Calculated properties

Q: What does r²SCAN+rVV10 give for BeSe2O5 in C2/c?
A: The average volume per atom is 14 Å^3/atom.

Task: estimate the DFT (r2SCAN) result for SrBC2Cl in Ama2.
Answer: average volume per atom 17 Å^3/atom

Q: What does DFT (r2SCAN) give for V2O5 in C2?
A: The average volume per atom is 10 Å^3/atom.
In the lab, V2O5 (Pmmn) shows a volume of 12.91 Å³/atom (diffraction).

Q: What does HSE06+D3 give for SrMg2N2 in P-3m1?
A: The average volume per atom is 14 Å^3/atom.